First-principles data

When SrCuBi (P6_3/mmc) is calculated with optB88-vdW (remark: without LO-TO splitting), the highest Γ-point phonon frequency is 167 cm-1.
We ran HSE on BaOs2O6 (P-31m) (remark: without LO-TO splitting) and found that its highest Γ-point phonon frequency is 695 cm-1.
We ran GGA-PBEsol on ordered Ta0.5Nb1.5Ni (Amm2) ((100) in-plane biaxial strain of -0.8%) (remark: without LO-TO splitting) and found that its highest Γ-point phonon frequency is 259 cm-1.
We ran r²SCAN on hexagonal indium(III) nitride (shear strain of +1.5% between the [1-100] and [0001] directions) (remark: without LO-TO splitting) and found that its highest Γ-point phonon frequency is 573 cm-1. In experiments on InN (F-43m), the highest zone-centre phonon is 457 cm⁻¹ (film, Raman scattering).
We ran GGA-PBEsol on BeO (I4/m) (remark: without LO-TO splitting) and found that its highest Γ-point phonon frequency is 1041 cm-1. In experiments on BeO (bromellite, P63mc), the highest zone-centre phonon is 1097 cm⁻¹ (Raman).
We ran r²SCAN on Au2In2BiSb (P-4m2) ((001) in-plane biaxial strain of +3%) (remark: without LO-TO splitting) and found that its highest Γ-point phonon frequency is 129 cm-1.
When RhNiCuGa (F-43m) is calculated with HSE (remark: without LO-TO splitting), the highest Γ-point phonon frequency is 239 cm-1.
We ran r²SCAN on dolomite CaMgC2O6 (remark: without LO-TO splitting) and found that its highest Γ-point phonon frequency is 1454 cm-1. Experimentally, it has a highest zone-centre phonon of 1441 cm⁻¹ (295 K, Raman).